When ordered Ge$_{0.2}$Si$_{0.8}$C (R3m, #160) is calculated with optB88-vdW, the density of electronic states g(E) within roughly 0.2 eV on either side of the Fermi level is 0.162 states/eV per atom. When rubidium hexafluorobromate(V) (R-3, #148) (lattice parameters set to CsBrF$_6$ values) is calculated with vdW-DF-C09, the calculated minimum direct energy gap is 3.726 eV. When Si (Ia-3) is calculated with r2SCAN, the mean atomic volume is 18.3 A^3/atom. Experiment gives it a volume of 18.26 Å³/atom (diffraction). When zirconium diselenide (P4$_2$/nmc, #137) is calculated with r2SCAN (remark: doubtful), the average ε$_∞$ is 15.46. When Gd1 Ni1 Ru1 Si2 (I-4m2, #119) ([001] axis strained uniaxially by +2.25%) is calculated with PBE, the mean transverse strain ε$_{trans}$ is -0.588 %. When B4 P3 Sb1 (P-43m, #215) (under biaxial strain of +2% in the (110) plane) is calculated with GFN1-xTB (tight binding), the harmonic mean of the directional hole effective masses is 0.200 m0, the strain-induced change in total energy is 10.95 meV atom⁻¹ and the average in-plane stress (tensile positive) is 6.520 GPa. When Fe2 La1 O6 Sb1 (R3, #146) is calculated with rSCAN, the magnetization M is 0.68 μB per atom. When rutile germanium oxide is calculated with rigid-ion Morse (force field), the bulk modulus B is 281 GPa. In the lab, it shows a bulk modulus of 257.6 GPa (rutile, ultrasonics). When cubic perovskite cesium calcium chloride (under biaxial strain of +3% in the (110) plane) is calculated with r²SCAN+rVV10, the calculated band gap is 5.90 eV. We ran PBE+D4 on Zn2Cl3Br (P3m1) and found that its effective mass of electrons is 0.35 m0. We ran PBEsol on Ag1 Al4 Ni3 (Cmmm, #65) (under biaxial strain of +1.5% in the (001) plane) and found that its density of electronic states g(E) within roughly 0.2 eV on either side of the Fermi level is 0.324 states/eV per atom and its average in-plane stress (tensile positive) is 3.019 GPa. We ran r2SCAN on HfZrSi3 (Cc) (-3.6% biaxial strain in the (001) plane) and found that its mean atomic volume is 16.1 A^3/atom. We ran PBEsol on HfGe4SiN8 (R3m) (+0.8% biaxial strain in the (10-10) plane) and found that its strain-induced change in total energy is 1.753 meV atom⁻¹ and its average in-plane stress (tensile positive) is 3.469 GPa. When Li1 Pd2 Sn1 (Fm-3m, #225) is calculated with PBEsol, the mean atomic volume is 15.3 A^3/atom. Experiment gives Li1 Pd2 Sn1 (Fm-3m) a volume of 15.36 Å³/atom (diffraction). We ran r²SCAN+D3(BJ) on B2 N1 Sb1 (Amm2, #38) and found that its density of electronic states g(E) within roughly 0.4 eV on either side of the Fermi level is 0.258 states/eV per atom. When ordered Ga$_{0.5}$Al$_{0.5}$P$_{0.5}$Sb$_{0.5}$ (R3m, #160) (under biaxial strain of -3% in the (10-10) plane) is calculated with PET-OMat-S (machine-learned potential), the mean atomic volume is 24.1 A^3/atom. We ran PET-OMAD-S (machine-learned potential) on B1 Ca1 N1 Sn1 (P4/nmm, #129) and found that its lowest zone-center optical phonon frequency (negative if imaginary) is -99.65 cm⁻¹. We ran GFN1-xTB (tight binding) on gallium(III) nitride ([11-20] axis strained uniaxially by +1.5%) and found that its strain-induced change in total energy is 1.320 meV atom⁻¹ and its σ (uniaxial, tension positive) is 2.169 GPa. We ran HSE06 on an ultrathin sheet of Fe1 H2 O2 (-0.5% in-plane biaxial strain) and found that its electron affinity is 1.06 eV. We ran HSE06@PBE on Cs3PdF5 (P4/mbm) and found that its calculated minimum direct energy gap is 4.485 eV. We ran PBEsol+D3(BJ) on BaZnBiF (P4/nmm) and found that its calculated band gap is 0.00 eV. When ordered Hg$_{0.75}$Zn$_{0.25}$S$_{0.25}$Se$_{0.75}$ (R3m, #160) is calculated with Stillinger-Weber (force field), the lowest zone-center optical phonon frequency (negative if imaginary) is 66.11 cm⁻¹. When As1 Fe1 Sb1 (Pmn2$_1$, #31) (under biaxial strain of +0.5% in the (001) plane) is calculated with PBE, the lattice parameter along the a axis is 3.062 angstrom, the cell length b is 5.589 angstrom, the c-axis lattice parameter is 6.256 angstrom, the volumetric mass density is 7.834 g/cc, the avg. NN distance r$_{NN}$ is 2.439 angstrom and the shortest Fe–X distance (X in the first shell) is 2.382 angstrom. We ran rev-vdW-DF2 on Mo1 S1 Ta1 Te3 (P3m1, #156) ([1-100], [0001] shear strain component = +0.75%) and found that its calculated band gap is 0.00 eV. We ran PET-MAD-S 1.6 (machine-learned potential) on As2 S2 Sn1 Te2 (I-4m2, #119) and found that its mean atomic volume is 25.3 A^3/atom. When Ge2 Nb1 Zr1 (Immm, #71) is calculated with PBEsol, the density of electronic states g(E) within roughly 0.4 eV on either side of the Fermi level is 0.470 states/eV per atom. When ordered Cd$_{0.5}$Mg$_{0.5}$S$_{0.5}$Se$_{0.5}$ (Pmm2, #25) is calculated with PBEsol (remark: without LO-TO splitting), the highest Γ-point phonon frequency is 332 cm⁻¹. When ordered In$_{0.75}$Al$_{0.25}$P$_{0.75}$Sb$_{0.25}$ (Amm2, #38) is calculated with PBE, the lowest zone-center optical phonon frequency (negative if imaginary) is 47.73 cm⁻¹. When Sn2GeSi (Pm) (-1% uniaxial strain along [001]) is calculated with PBE, the strain-induced change in total energy is 0.993 meV atom⁻¹ and the σ (uniaxial, tension positive) is -1.011 GPa. We ran PBE on B2 Mg1 Mn2 Ni1 (P6$_4$22, #181) and found that its max. atomic spin moment m$_s$ is 2.260 Bohr magnetons. When Ba1 Hf2 O6 Pb1 (P4/mmm, #123) (under biaxial strain of -0.8% in the (001) plane) is calculated with PBEsol, the effective mass of electrons is 0.79 m0. When wurtzite boron phosphide (P6$_3$mc, #186) (under an applied pressure of 10 GPa) is calculated with WC, the calculated minimum direct energy gap is 2.750 eV. Experiment gives BP (F-43m) a smallest direct gap of 4.25 eV (film, photo- and electroreflectance).